How well do first-principles methods describe C4H6F4O2 (P21/c)?

Volume: calculated: r²SCAN+rVV10 8.39 Å³/atom | lab: 9.04 Å³/atom (200 K, diffraction)